DFT results

At the HSE06+D3 level, C5FeO5 (C2/c) shows a mean electron effective mass of 3.32 electron masses. According to SCAN, Hf2GeSiO8 (I-4) has a mean electron effective mass of 1.39 electron masses. At the revTPSS level, bismuth sulfide (Pccn) (under biaxial strain of +2.4% in the (001) plane) shows a mean electron effective mass of 0.35 electron masses. As measured, Bi2S3 (Pnma) has an electron mass of 0.76 m_e (polycrystal, 3.4e+19 carriers per cm³, 295 K). According to HSE06, baddeleyite-type hafnium oxide has a mean electron effective mass of 1.35 electron masses. According to r2SCAN, KLuTe2 (R-3m) has a mean electron effective mass of 0.46 electron masses. According to PBEsol, AgZnGaS3 (Cm) (+2% biaxial strain in the (001) plane, other dimensions held) has a mean electron effective mass of 0.13 electron masses. According to rev-vdW-DF2, trigonal selenium (P3121) ([11-20] axis strained by +4.5%, remaining dimensions unchanged) has a mean electron effective mass of 0.13 electron masses. According to revTPSS, YInCO (P63mc) has a mean electron effective mass of 0.25 electron masses. According to N12, Ba2Bi2O5 (P21/c) (at 4.5 gigapascals) has a mean electron effective mass of 0.59 electron masses. At the BEEF-vdW level, Pb2Zn3Te5 (R3m) (at 3 gigapascals) shows a mean electron effective mass of 0.61 electron masses. At the PBEsol level, aluminum telluride (I41md) shows a mean electron effective mass of 0.36 electron masses. At the WC level, CsAgCdTe2 (I-4m2) shows a mean electron effective mass of 0.14 electron masses. At the HSE06 level, Mg2CdZnS4 (P3m1) (under biaxial strain of +2.4% in the (0001) plane) shows a mean electron effective mass of 0.24 electron masses. According to r2SCAN, MgBeSe2 (I-42d) has a mean electron effective mass of 0.38 electron masses. According to MGGAC, cubic hafnium(IV) nitride (-1.2% strain applied along the [111] axis) has a mean electron effective mass of 0.40 electron masses. According to HSE06, Mg2SnGe2O8 (C2/m) has a mean electron effective mass of 0.33 electron masses. According to rVV10, C9H8BrNS (P-1) (remark: doubtful) has a mean electron effective mass of 3.69 electron masses. At the r²SCAN+D3(BJ) level, MgAl2HfO6 (P-3m1) shows a mean electron effective mass of 1.60 electron masses. According to PBEsol, Zr3HfO8 (Pmm2) has a mean electron effective mass of 0.79 electron masses. At the TASK level, InSe (C2/m) (-1.5% biaxial strain in the (100) plane) shows a mean electron effective mass of 0.27 electron masses. In experiments on unstrained InSe (phase not stated), the electron mass is 0.143 m_e. At the r2SCAN level, LaYO3 (P-6m2) (-0.8% biaxial strain in the (0001) plane) shows a mean electron effective mass of 0.55 electron masses. According to r²SCAN+rVV10, C5Cl3MnO5Sn (P21/c) (-1% biaxial strain in the (001) plane) has a mean electron effective mass of 1.84 electron masses. According to r²SCAN+D3(BJ), carbon dioxide (Pnma) (at 0.5 gigapascals) has a mean electron effective mass of 0.78 electron masses. According to GAM, nitrogen (P-1) (+1.5% strain applied along the [010] axis) has a mean electron effective mass of 1.35 electron masses.